Computed values

## CsAuTe2Se [C2/c]
r2SCAN+D4+SOC results
volume: 36.5 Å³ per atom

## CuIn4Ni2 [I4/mmm, no. 139]
r²SCAN results
volume: 17.4 Å³ per atom

## CuRu2Sc3 [Cmmm, no. 65]
r²SCAN results
volume: 16.5 Å³ per atom

## InGa2Al3As4Sb2 [Cm]
r²SCAN results
volume: 25.8 Å³ per atom

## IrLiS2 [R-3m, no. 166]
HSE06 results
volume: 16.0 Å³ per atom

## ordered Mg0.6Hg0.4Se [I-4m2, no. 119]
SCAN results
volume: 27.2 Å³ per atom

## In2Pd [I4/mcm, no. 140], under biaxial strain of -1.6% in the (100) plane
PBEsol results
volume: 19.8 Å³ per atom

## O4STe [Ima2, no. 46]
PBEsol results
volume: 14.9 Å³ per atom

## Ir6TaW [P-6m2, no. 187]
LDA results
volume: 14.4 Å³ per atom

## RhRuSnZn [F-43m, no. 216]
rev-vdW-DF2 results
volume: 15.0 Å³ per atom

## NPS2Y4 [P2/m, no. 10]
PBEsol results
volume: 19.3 Å³ per atom

## HfScInAl [I4/mmm]
PBEsol results
volume: 19.8 Å³ per atom

## LiBa2AgP2 [P-6m2]
PBEsol results
volume: 24.8 Å³ per atom

## Ti4PAsBiSb [P2/m], -3% biaxial strain in the (001) plane
HSE06 results
volume: 18.3 Å³ per atom

## delafossite CuO2Y [R-3m, no. 166], under biaxial strain of +1.6% in the (0001) plane
WC results
volume: 15.5 Å³ per atom

## LaYPt2 [Amm2], +1.6% biaxial strain in the (001) plane
HSE06 results
volume: 24.1 Å³ per atom

## SrZrO3 (strontium zirconate) [R3c, no. 161]
LDA results
volume: 13.3 Å³ per atom
experimental value: SrZrO3 (Pnma): volume 13.79 Å³/atom (diffraction)

## CuRh2Zr [Fm-3m, no. 225]
HISS+SOC results
volume: 14.9 Å³ per atom

## AuMg4Pd2Rh [R-3m, no. 166], uniaxially strained by -2% along [0001]
r²SCAN results
volume: 15.6 Å³ per atom

## BiSSbTe2 [Cm, no. 8]
r2SCAN+D3(BJ) results
volume: 30.9 Å³ per atom

## N2NaTa [I-42d, no. 122]
PET-MAD-S 1.6+D3(BJ) (machine-learned potential) results
volume: 15.5 Å³ per atom

## AgAuN4Te2 [P-1, no. 2]
BEEF-vdW results
volume: 30.4 Å³ per atom

## SrSnP2O8 [P-3]
HISS+SOC results
volume: 12.9 Å³ per atom
experimental value: SrSnP2O8 (C2/c): volume 13.23 Å³/atom (293 K, diffraction)

## AlRh4Zn3 [I4/mmm, no. 139]
LDA results
volume: 12.8 Å³ per atom

## Ag2I4Pb [C2/m, no. 12]
MS0 results
volume: 39.4 Å³ per atom

## Hg4SSeTe2 [P3m1, no. 156]
r2SCAN+SOC results
volume: 31.2 Å³ per atom

## NaTlS [P4/nmm]
LDA results
volume: 23.1 Å³ per atom

## Ca2LaNiSr [P4/mmm, no. 123]
OFR2 results
volume: 35.3 Å³ per atom

## Rh9Ta2Zr [P-3m1, no. 164], uniaxially strained by +1% along [11-20]
HSE03 results
volume: 14.6 Å³ per atom

## KO2Sc [P63/mmc, no. 194]
MACE-MPA-0 (machine-learned potential) results
volume: 14.2 Å³ per atom

## baddeleyite-type TiO2 [P21/c]
LDA+U results
volume: 9.6 Å³ per atom
experimental value: volume 8.68 Å³/atom (diffraction)

## Ta4W [R-3m, no. 166]
AM05 results
volume: 17.1 Å³ per atom